Calculated properties

Crystal, Space group, System, observed, Method, Remark, Calculated energy gap [eV]
CrRh, Amm2, -, -, PBEsol+DMFT, -, 0.00
BaPbHgO2I2, Cm, -, -, vdW-DF-C09, -, 2.35
scheelite-type LuVO4, I4_1/a, -, LuVO4 (I41/amd): band gap 3.79 eV (normal-incidence reflectance maximum), DSH, -, 5.22
C12H10Br2ZnN2O4, P-1, same cell size and shape as C12H10Cl2ZnN2O4, -, HSE06+D3, -, 2.91
Ag5Al4, Immm, ε_biax = -1.2% in the (010) plane, -, LDA, -, 0.00
ZnInPO, Pmc2_1, uniaxial strain ε = -2.25% along [100], -, LDA, -, 0.00
MgHg2STe2, Cm, at 0.5 GPa, -, RS-DDH, -, 0.80
AlNbO4, P2_12_12, "+1% (100) biaxial strain, out-of-plane dimension fixed", -, evGW0@r2SCAN, -, 4.11
Nb8In, I4/mmm, -, -, HSE06, -, 0.00
Ca2PtRhSi2, P2_1/m, ε_biax = -1.5% in the (001) plane, -, r2SCAN, -, 0.00
C5H4Br2OS2, C2/c, -, -, HLE16, -, 2.87
NiNb2O6, P4_2/mnm, -, "NiNb2O6 (columbite-type orthorhombic, Pbcn): band gap 2.2 eV", evGW0@r2SCAN, -, 3.47
trigonal Se, -, -, "band gap 1.8 eV (hexagonal selenium, quoted experimental value)", TASK, -, 1.91
WV2O6, P42/mnm, -, -, HSE06, doubtful, 1.43
FeMnO3, P21/m, -, -, PBEsol+DMFT, -, 1.52
RhSn2, Cmce, ε_biax = +1% in the (010) plane, "unstrained RhSn2 (C16, I4/mcm): band gap 0 eV (a metal, no gap)", PBEsol, -, 0.00
MgCd2Te3, Cm, same cell size and shape as MgZn2Te3, -, HSEsol, -, 2.53
Y3RhPd2Ga3, P-62m, -, -, HISS+SOC, -, 0.00
TaNbPdSe6, Cm, -, -, HSE06, -, 0.00
HfWZr2Si4, Pmm2, same cell size and shape as HfWTi2Si4, -, PBEsol, -, 0.00
SrC2, P-1, started as P-1 (form 1), -, GW (G0W0@PBE), -, 3.63
ZnTe, P6_422, at 8 GPa, "ZnTe (zincblende, F-43m) at ambient pressure: band gap 2.28 eV (300 K)", HSE06, -, 1.57
C2H6Mg, P2_1/c, -, -, HSE06+D3, doubtful: two programs disagree under rVV10, 4.88
Sr2SnI6, R-3m, at 3 GPa, -, LDA, -, 1.91
LaGa2, P6/mmm, uniaxial strain ε = +2% along [1-100], "unstrained LaGa2 (P6/mmm): band gap 0 eV (a metal, no gap)", HSE06, -, 0.00
TiTa2NiAl8, Fmmm, ordered Fmmm structure with 80% unlike-atom pairs, -, PBEsol, -, 0.00
Nb6Ni7 μ phase, -, -, -, HSE03, -, 0.00
RbBaTeF, P4/nmm, -, -, RS-DDH, -, 3.13
Hf2TiSe4Te2, C2/m, -, -, HSE06+D3(BJ), -, 0.00
CdHg2ZnTe4, R3m, -, -, PBE0, -, 1.29
HfZrVS6, P312, -, -, r2SCAN+rVV10, -, 0.00
Ag2HgSnTe4, Amm2, -, -, HSE06, -, 0.00